Calculated properties

crystal; symmetry; case; method; remark; result; experimental value
1T-titanium disulfide; P3̄m1, trigonal; -1% uniaxial strain along [0001]; HSE06+D3(BJ); -; theoretical bandgap 0.59 eV; unstrained TiS2 (P-3m1): band gap 0.2 eV (approximate, degenerate semiconductor)
Ba2CaSe2F2; P-4m2; -; SevenNet-0+D3(BJ) (machine-learned potential); -; cell volume per atom 26.9 A^3/atom; -
ZrSeTe; P3m1; -; MS2; doubtful: it includes the strain energy of another functional's geometry; total-energy difference E − E_P1 -5.95 meV per atom; -
corundum-type vanadium(III) oxide; -; -; r2SCAN; -; cell volume per atom 10.1 A^3/atom; volume 9.86 Å³/atom (diffraction)
ordered SrTe₀.₂₅Se₀.₇₅; I4/mmm, tetragonal; -; GLLB-SC; -; theoretical bandgap 4.13 eV; -
Lu₂SbBi; R3̄m, rhombohedral; -; HSE06; -; cell volume per atom 29.1 A^3/atom; -
bismuth tin phosphide Bi₂Sn₃P₆; R3m, rhombohedral; on the lattice of Bi2Sn3As6; MGGAC; -; density of states within about 0.4 eV of the Fermi energy 0.204 states/eV per atom; -
NbSn2; Fddd; at 1 GPa; r2SCAN; -; density of states within about 0.4 eV of the Fermi energy 0.491 states/eV per atom; -
vanadium tin platinum sulfide VSnPtS₆; Cm, monoclinic; -; OFR2; doubtful: it includes the strain energy of another functional's geometry; formation energy from the elements -0.61 eV atom⁻¹; -
barium bismuth nitride Ba₆Bi₃N₂; I4/mmm, tetragonal; -1% uniaxial strain along [110]; r2SCAN; -; average lateral strain 0.256 %; -
NiAs-type IrSn; -; at 3 GPa; HSE06; -; cell volume per atom 18.9 A^3/atom; IrSn (P63/mmc) at ambient pressure: volume 19.05 Å³/atom (diffraction)
In-Sn-Bi compound InSnBi; I4mm, tetragonal; -; M06-SX; -; theoretical bandgap 0.00 eV; -
rubidium indium gallium iodide RbIn₂GaI₄; P2/m, monoclinic; -; LDA; -; formation energy from the elements -0.87 eV atom⁻¹; -
MnGe₃SSe₃; Cm, monoclinic; -; BLYP; "not the ground state; doubtful: the gap is so narrow that the bands may be inverted"; electron band mass 0.61 mₑ; -
thallium cadmium titanium sulfide Tl₂CdTiS₄; I4̄2m, tetragonal; -; TM; -; mh* (harmonic average over directions) 0.713 mₑ; -
La₃Y₃P₂As₄; C2, monoclinic; -1.5% uniaxial strain along [010]; SevenNet-0 (machine-learned potential); -; cell volume per atom 26.4 A^3/atom; -
Mo-Cr-Al compound MoCr₄Al; F4̄3m, cubic; -; SCAN; -; density of states within about 0.2 eV of the Fermi energy 0.540 states/eV per atom; -
Pb₃Zn₃SeTe₅; P3m1, trigonal; -; PBEsol; -; cell volume per atom 33.7 A^3/atom; -
strontium peroxide; C2/c, monoclinic; +0.75% shear strain between [010] and [001]; r2SCAN; -; "E_strain 0.087 meV per atom; shear component of the stress tensor 0.252 GPa"; -
PtCoGeSi; P4mm, tetragonal; -; PBEsol; without LO-TO splitting; ω_max(Γ) 373 cm⁻¹; -
hafnium oxide HfO₃; Cmcm, orthorhombic; -1% biaxial strain in the (010) plane; rev-vdW-DF2; -; cell volume per atom 11.6 A^3/atom; -
Al6Ge5; R-3c; -; r2SCAN; -; formation energy from the elements 0.04 eV atom⁻¹; -
Ta2GaC MAX phase; P63/mmc; -; HSE06; -; density of states within about 0.2 eV of the Fermi energy 0.292 states/eV per atom; -
Mo-Pt-Co compound MoPtCo; Cmmm, orthorhombic; -; SevenNet-l3i5 (machine-learned potential); -; bulk modulus B0 230 GPa; -
KSrHfNbO₆; F4̄3m, cubic; -; B1WC; -; theoretical minimum direct energy gap 3.845 eV; -
Fe-Sn compound Fe₅Sn; P3̄m1, trigonal; -4.5% biaxial strain in the (0001) plane; HSE06; -; "density of states within about 0.2 eV of the Fermi energy 0.278 states/eV per atom; spin polarization ratio near the Fermi energy -13.47 %; largest local magnetic moment (spin contribution) 2.934 Bohr magnetons"; -
zirconium iron hydride ZrFeH; Pmma, orthorhombic; -; PBEsol; -; bulk modulus B0 160 GPa; -
lead tin zinc selenide PbSnZnSe₃; I4mm, tetragonal; at 1 GPa; r2SCAN+rVV10; -; cell volume per atom 25.1 A^3/atom; -
Hf₂Zr₂Se₇Te; Pm, monoclinic; -0.75% uniaxial strain along [100]; HSE06+D3; -; cell volume per atom 26.4 A^3/atom; -
CdGaSbSe; R3m, rhombohedral; -; r2SCAN; -; electron band mass 0.05 mₑ; -
Pb6Se5; C2/m; -; HSE06; -; density of states within about 0.4 eV of the Fermi energy 0.142 states/eV per atom; -
SrBiFeSnO₆; R3, rhombohedral; on the lattice of SrBiFeTiO6; HSE06; -; net magnetic moment μ 0.50 Bohr magnetons per atom; -